We ran SevenNet-l3i5+D3(BJ) (machine-learned potential) on Pt₂SnS₆ (No. 162) (+1% (0001) biaxial strain) and found that its volume is 19.8 Å^3/atom.
When TiSiO4 (F-43m) is calculated with r2SCAN, the volume is 20.5 Å^3/atom.
When La5Sn3 (P63/mcm) is calculated with PBE, the volume is 34.5 Å^3/atom.
We ran PBE+D3 on Ga2BAs3 (P3m1) (+2.4% biaxial strain in the (10-10) plane) and found that its volume is 20.9 Å^3/atom.
When SnSi₂O₆ (No. 5) (at p = 8 GPa) is calculated with AM05, the volume is 11.5 Å^3/atom.
We ran PET-OMat-S+D3(BJ) (machine-learned potential) on rock-salt NaBr (Fm-3m) (+2.4% biaxial strain in the (001) plane) and found that its volume is 26.7 Å^3/atom. Experimentally, unstrained NaBr (Fm-3m) has a volume of 26.65 Å³/atom (305 K, diffraction).
When CoAg₂GeO₄ (No. 164) (+2% (101̄0) biaxial strain) is calculated with PBE+D3(BJ), the volume is 13.3 Å^3/atom.
When Mg₇S₄Se₃ (No. 160) is calculated with PBEsol, the volume is 24.0 Å^3/atom.
When cubic TiSrO₃ (+1.5% uniaxial deformation along [111]) is calculated with LDA, the volume is 11.5 Å^3/atom. As measured, unstrained TiSrO3 (Pm-3m) has a volume of 11.91 Å³/atom (diffraction).
When trigonal Te (P3221) (+1.6% uniaxial strain along [11-20]) is calculated with AM05, the volume is 32.6 Å^3/atom. In experiments on unstrained Te (P3121), the volume is 34.00 Å³/atom (diffraction).
When ordered Zr₀.₃₇₅Ti₀.₆₂₅Si (No. 25) (at p = 2 GPa) is calculated with PET-OMAD-S (machine-learned potential), the volume is 15.3 Å^3/atom.
When Ti₂HfSiO₈ (No. 6) (-1.5% uniaxial deformation along [010]) is calculated with LDA, the volume is 9.9 Å^3/atom.
When AlB2-type MgB2 (P6/mmm) (+3% uniaxial strain along [1-100]) is calculated with PBE, the volume is 9.8 Å^3/atom. Measurements on unstrained MgB2 (P6/mmm) find a volume of 9.68 Å³/atom (diffraction).
When Ag₅FBr₄ (No. 139) (at p = 1.5 GPa) is calculated with PET-MAD-S 1.6 (machine-learned potential), the volume is 23.0 Å^3/atom.
We ran PBE on PdPtW₆ (No. 123) and found that its volume is 15.8 Å^3/atom.
We ran PET-OMat-S (machine-learned potential) on PdPb2 (I4/mcm) and found that its volume is 24.5 Å^3/atom. In experiments on it, the volume is 22.95 Å³/atom (diffraction).
When wurtzite CdS (P63mc) is calculated with PBE, the volume is 26.0 Å^3/atom. Experimentally, it has a volume of 25.12 Å³/atom (diffraction).
We ran rSCAN on galena (PbS) and found that its volume is 26.5 Å^3/atom. Experimentally, it has a volume of 26.06 Å³/atom (250 K, diffraction).
When CSi₃ (No. 115) is calculated with PET-OMat-S (machine-learned potential), the volume is 14.9 Å^3/atom.
We ran PBEsol on cubic BaTiO3 (Pm-3m) and found that its volume is 12.6 Å^3/atom. When it is measured, the volume is 12.87 Å³/atom (diffraction).
We ran PET-MAD-S 1.6 (machine-learned potential) on ordered Sc₀.₂₅In₀.₇₅N (No. 8) and found that its volume is 15.3 Å^3/atom.
When Y₂Tl₂S₃O (No. 6) is calculated with PBEsol, the volume is 23.6 Å^3/atom.
We ran PET-OMat-S (machine-learned potential) on VMnAsSb (No. 156) (at p = 2 GPa) and found that its volume is 17.7 Å^3/atom.
We ran LDA on PdCrOSe (No. 6) and found that its volume is 13.5 Å^3/atom.